Task: estimate the PBEsol+U result for strontium tellurate (SrTeO$_4$) (space group R$\bar{3}$m) (remark: without LO-TO splitting).
Answer: highest phonon wavenumber at q = 0 (without LO–TO splitting) 691 1/cm

When ZnWO4 (P2/c) is measured, the highest zone-centre phonon is 906.9 cm⁻¹ (Raman scattering).
Task: estimate the r2SCAN meta-GGA result for zinc tungstate (ZnWO$_4$) (space group I4$_1$/a) (remark: without LO-TO splitting).
Answer: highest phonon wavenumber at q = 0 (without LO–TO splitting) 900 1/cm